Calculations on a sheet of Se1 Sn1 Te1 with WC yield an electronic density of states near the Fermi level (within about 0.2 eV) of 0.657 states/eV per atom. Calculations on C1 O8 Si2 Sn1 (Pmmm) with LDA yield an average volume per atom of 8.6 Å3/atom. With PBE, we obtain for TiAl2 intermetallic (Cmmm) (uniaxially strained by +2% along [010]) a lattice constant a of 3.920 Å, a lattice constant b of 12.40 Å, a lattice constant c of 3.986 Å, a volumetric mass density of 3.492 g/cm³, a mean nearest-neighbor separation of 2.748 Å and a min. Ti–1NN distance of 2.750 Å. In the lab, TiAl2 (Cmmm) shows a = 3.959, b = 12.094 Å (diffraction, on the paper's own axes). In the lab, unstrained TiAl2 (I41/amd) shows a density of 3.512 g/cm³ (X-ray density). Calculations on HfW2Mo3C6 (hafnium tungsten molybdenum carbide) (P3m1) with r2SCAN yield an electronic density of states near the Fermi level (within about 0.4 eV) of 0.313 states/eV per atom.